When rhombohedral BaMo6O12 (barium molybdenum oxide) (R-3, rhombohedral) is calculated with r²SCAN, the volume is 12.5 Å³ per atom. When Bi4Ge3Se6S6 (R3c) is calculated with r²SCAN, the volume is 25.9 Å³ per atom. We ran r²SCAN+rVV10 on orthorhombic Rb2Tl2HgMn5Te8 (P21212, orthorhombic) and found that its volume is 31.9 Å³ per atom. We ran r²SCAN on tetragonal CdAu2SnS4 (cadmium gold tin sulfide) (P-42c, tetragonal) and found that its volume is 25.7 Å³ per atom. When cubic Zn3P2 (zinc phosphide) (Ia-3, cubic) is calculated with r²SCAN, the volume is 18.3 Å³ per atom. When Zn3P2 (P42/nmc) is measured, the volume is 18.59 Å³/atom (diffraction). When cubic ordered ZnSe0.75S0.25 (P-43m, cubic) is calculated with r²SCAN, the volume is 21.9 Å³ per atom. We ran r²SCAN+rVV10 on CsLiBe2I3BrCl2 (P1) and found that its volume is 30.5 Å³ per atom. We ran r²SCAN+U on CuSiF6 (P-1) and found that its volume is 10.9 Å³ per atom.